DFT results

formula & symmetry & system & method & remark & result & experiment \\
\hline
LiI & Fm-3m & - & PBEsol & - & G$_{VRH}$ 15.06 GPa; Young's modulus (Voigt–Reuss–Hill average) 37.00 GPa; second-order elastic constant C$_{11}$ 42.76 GPa; second-order elastic constant C$_{12}$ 12.68 GPa; second-order elastic constant C$_{44}$ 15.07 GPa; maximum zone-centre phonon frequency ω$_{max}$ of the modelled cell 173.1 1/cm & shear modulus = 10.89 GPa (NaCl structure, polycrystal, 298 K, Voigt-Reuss-Hill average of single-crystal constants, from single-crystal elastic constants), Young's modulus = 27.45 GPa (NaCl structure, polycrystal, 298 K, Voigt-Reuss-Hill average of single-crystal constants, from single-crystal elastic constants), C11 = 28.5 GPa (single crystal, 298 K), C12 = 14 GPa (single crystal, 298 K), C44 = 13.5 GPa (300 K) \\
rock-salt SrS & - & under biaxial strain of -0.75% in the (001) plane & PBEsol on HSE06 bands with spin–orbit coupling & - & mean mobility of electrons over crystal directions at 300 K 58.84 cm2/V·s; 300 K electron mobility averaged within the strain plane 58.23 cm2/V·s; mobility of electrons along the normal to the strained plane at T = 300 K 60.06 cm2/V·s & - \\
CsK$_3$H$_4$ & Pm-3m & - & r2SCAN+D3(BJ) & - & harmonic average of the effective mass of holes over crystal directions 0.880 m₀; mixing enthalpy with respect to Fm-3m KH and Fm-3m CsH 40.42 meV/atom & - \\
β1-Cu3Al & Fm-3m & +0.8% biaxial strain in the (001) plane & PBEsol & without LO-TO splitting & highest optical phonon frequency at Γ 298 1/cm & - \\
InSc$_2$N$_3$ & I-4m2 & - & PBEsol & - & second-order elastic constant C$_{33}$ 166.9 GPa; second-order elastic constant C$_{44}$ 65.03 GPa; VRH Poisson's ratio 0.358; polycrystalline longitudinal sound velocity 6.607 km/s; transverse wave speed c$_T$ in a polycrystalline solid 3.109 km/s; elastic Debye temperature θ$_D$ 426.4 K & - \\
alpha-GeTe & - & under biaxial strain of -0.75% in the (0001) plane & PBE & - & theoretical smallest valence-to-conduction band gap at the same k-point 0.773 eV & - \\
GaAl2N3 & I4/mmm & - & LDA & - & harmonic average of the effective mass of holes over crystal directions 0.715 m₀ & - \\
tetragonal TlInSe$_2$ & - & - & PET-OMAD-S (machine-learned potential) & - & average volume per atom 27.1 A^3/atom & volume = 27.77 Å³/atom (diffraction) \\
SnGe$_4$Si & I-4m2 & - & PET-OMAD-S (machine-learned potential) & - & average volume per atom 24.0 A^3/atom & - \\
CdZnSSe & P3m1 & - & PET-OMAD-S (machine-learned potential) & - & second-order elastic constant C$_{44}$ 17.50 GPa; VRH Poisson's ratio 0.347; polycrystalline longitudinal sound velocity 4.163 km/s; transverse wave speed c$_T$ in a polycrystalline solid 2.015 km/s; elastic Debye temperature θ$_D$ 235.2 K & - \\
cristobalite-type BAsO4 & I-4 & - & vdW-DF-cx & doubtful & harmonic average of the effective mass of holes over crystal directions 3.930 m₀ & - \\
lithium nitrate & R$\bar{3}$c, no. 167 & +0.8% biaxial strain in the (0001) plane & PET-OMAD-S (machine-learned potential) & - & energy relative to the unstrained structure 0.478 meV/atom; average in-plane stress (σ$_{xx}$ + σ$_{yy}$)/2 (tensile > 0) 0.982 GPa & - \\
Ga$_2$AlP$_2$As & P3m1 & - & PBEsol & - & K$_0$ 81 GPa & - \\
Sc$_4$NiPd$_3$Sb$_4$ & P-43m & - & PBEsol & - & theoretical band gap 0.16 eV & - \\
Na2HgO2 & I4/mmm & -3% biaxial strain in the (001) plane & PBE+D3(BJ) & - & average volume per atom 14.6 A^3/atom & unstrained Na2HgO2 (I4/mmm): volume = 15.58 Å³/atom (diffraction) \\
V & Im-3m & - & PBE & - & mean density of states in a window of roughly ±0.2 eV centred on E$_F$ 1.799 states/eV per atom; average band velocity magnitude at E$_F$ 3.898 10⁵ m/s & - \\
CdZn$_2$S$_3$ & P3m1 & - & PBEsol & - & effective mass of electrons 0.15 m₀ & - \\
KZnAs & P6$_3$/mmc & ε_[0001] = +1.5%, uniaxial & PBEsol & - & average lateral strain -0.092 % & - \\
NiAs-type NiTe & - & - & PBEsol & - & mean density of states in a window of roughly ±0.2 eV centred on E$_F$ 0.609 states/eV per atom; G$_{VRH}$ 40.07 GPa; Young's modulus (Voigt–Reuss–Hill average) 108.1 GPa; second-order elastic constant C$_{11}$ 182.8 GPa; second-order elastic constant C$_{12}$ 99.89 GPa; second-order elastic constant C$_{13}$ 82.34 GPa & - \\
body-centered cubic K & - & +2% [110] uniaxial strain, lateral dimensions fixed & r2SCAN & - & mean density of states in a window of roughly ±0.2 eV centred on E$_F$ 0.711 states/eV per atom; average band velocity magnitude at E$_F$ 8.940 10⁵ m/s; orientationally averaged unscreened plasma frequency 4.205 eV; (ρλ)_avg over directions 23.27 10⁻¹⁶ Ω m²; energy relative to the unstrained structure 0.507 meV/atom; uniaxial stress (+ tensile, − compressive) 0.109 GPa & unstrained K (bcc, Im-3m): plasma energy = 3.72 eV (optical) \\
rutile SnO$_2$ & P4$_2$/mnm & Pnnm starting model & TPSS & - & average volume per atom 12.4 A^3/atom & volume = 11.91 Å³/atom (diffraction) \\
L10 AuCu & P4/mmm & - & PET-OMat-S (machine-learned potential) & without LO-TO splitting & highest optical phonon frequency at Γ 188 1/cm & - \\
zinc-blende CuBr & - & - & PBEsol & without LO-TO splitting & highest optical phonon frequency at Γ 144 1/cm & highest zone-centre phonon = 135 cm⁻¹ (77 K, inelastic neutron scattering) \\
CaCl$_2$ & Fm-3m & - & PBEsol & - & G$_{VRH}$ 15.10 GPa; Young's modulus (Voigt–Reuss–Hill average) 40.68 GPa; second-order elastic constant C$_{11}$ 95.81 GPa; second-order elastic constant C$_{12}$ 18.44 GPa; second-order elastic constant C$_{44}$ 7.06 GPa & - \\